rutile CoF<sub>2</sub> by LDA (VWN)+U => largest local magnetic moment (spin contribution) 2.721 μB; vs experimental value: ordered moment = 2.57 μB (rutile, powder, for Co, neutron diffraction)